Simulation summary

* AgSr$_{4}$LiAs$_{2}$Te$_{2}$(121) [Pmmn, orthorhombic]: r²SCAN+rVV10 surface energy σ 0.82 J/m2
* As$_{2}$Te$_{3}$ [P$\bar{3}$c1, trigonal]: r²SCAN+rVV10 volume per atom 29.4 Å³ per atom [experiment: As2Te3 (C2/m): volume = 28.35 Å³/atom (300 K, diffraction)]
* TiMg$_{6}$Se$_{8}$ [Fm$\bar{3}$m, cubic]: r²SCAN+rVV10 volume per atom 21.2 Å³ per atom
* Sn$_{2}$Pd [Fm$\bar{3}$m, cubic]: r²SCAN E$_{f}$ -0.34 eV per atom [experiment: Sn2Pd (I41/acd): formation enthalpy = -150 kJ/mol (at 300 K, by direct drop calorimetry)]
* Al$_{4}$Ni$_{3}$Mn(01$\bar{1}$5) [R$\bar{3}$m, rhombohedral]: r²SCAN E$_{vac}$ − E$_{F}$ 4.56 eV
* Bi$_{3}$LuO$_{6}$ [I$\bar{4}$2m, tetragonal]: r²SCAN E$_{f}$ -1.91 eV per atom
* NaRb$_{2}$(0001) [P6$_{3}$/mmc, hexagonal]: r²SCAN+rVV10 surface energy σ 0.12 J/m2
* ReMoO$_{6}$ [P4/mmm, tetragonal]: r²SCAN magnetic moment per atom 0.00 μB/atom
* In$_{3}$SbSe$_{3}$ [Pnma, orthorhombic]: HSE calculated E$_{g}$ 1.06 eV
* MgBe12C5N2 [R-3m]: an optimally tuned hybrid (PBE-based) excess of the minimum direct energy gap over E$_{g}$ as predicted by the optimally tuned hybrid 2.13 eV, tuned short-range Fock exchange fraction α 26.1 %, second central moment of the Wannier function used in the tuning procedure 1.90 Å²
* K3VSe4 [Pnma]: r²SCAN+rVV10 calculated density 3.34 g/cm³, energy above the convex hull of competing phases -59 meV/atom, cohesive energy (E$_{coh}$) 3.57 eV per atom
* GaAl2Se3 [P63/mcm]: r²SCAN+D4 volume per atom 25.0 Å³ per atom
* SnZnRu(010) [Cmcm, orthorhombic]: RPBE E$_{ads}$(H) from RPBE 0.07 eV
* Cs4Rb2MgV2PoO8 [P-3m1]: r²SCAN volume per atom 26.8 Å³ per atom
* ThY$_{6}$Se$_{8}$ [Fm$\bar{3}$m, cubic]: r²SCAN volume per atom 25.4 Å³ per atom
* MoV(110) [Pm$\bar{3}$m, cubic]: r²SCAN E$_{vac}$ − E$_{F}$ 4.67 eV